Simulation summary

BaSrCu2O4 (Amm2), under uniaxial strain of -0.8% in the [100] direction | MACE-MPA-0 (machine-learned potential) | elastic strain energy 0.468 meV atom⁻¹ | tension-positive uniaxial stress -1.179 GPa
ilmenite MnCoO3 | GGA-PBE | mass density 5.619 g/cm³ | average nearest-neighbor distance 1.898 angstrom | lattice parameter a 4.892 angstrom | lattice constant c 13.85 angstrom | average distance from the Co site to its 6 nearest neighbors 2.064 angstrom [observed: a = 4.933, c = 13.71 Å (ilmenite, 298 K)]
RhRuAl2 (P4/mmm), at the lattice parameters of RhCoAl2 | GGA-PBE | average nearest-neighbor distance 2.542 angstrom | average distance from the Ru site to its 8 nearest neighbors 2.542 angstrom
hexagonal-diamond Ge, uniaxial ε_[11-20] = +3%, ε_⊥ = 0 | rev-vdW-DF2 (remark: without LO-TO splitting) | maximum zone-center phonon frequency (no LO-TO splitting) 262 cm-1 [observed: unstrained Ge (4-layer polytype, P63/mmc): highest zone-centre phonon = 299 cm⁻¹ (powder, Raman)]
K2SeBr6 (Fm-3m), under uniaxial strain of +2% in the [110] direction | LDA | V/N 28.8 A^3/atom [observed: unstrained K2SeBr6 (Fm-3m): volume = 30.91 Å³/atom (diffraction)]
W2MoO9 (Cmmm), under uniaxial strain of -2.4% in the [010] direction | GGA-PBEsol (remark: doubtful: the gap is so narrow that the bands may be inverted) | electron band mass 0.22 m0
Fe4CoNi3 (I4/mmm) | SevenNet-0 (machine-learned potential) (remark: without LO-TO splitting) | maximum zone-center phonon frequency (no LO-TO splitting) 289 cm-1
Hf3Zr2S10, sheet, +1.5% uniaxial strain along a shortest lattice vector, other dimensions held | r²SCAN | average nearest-neighbor distance 2.548 angstrom | thickness between the outermost atoms 2.867 angstrom | shortest Hf–neighbor distance in the first coordination shell 2.537 angstrom | longest Hf–neighbour distance in the first coordination sphere 2.556 angstrom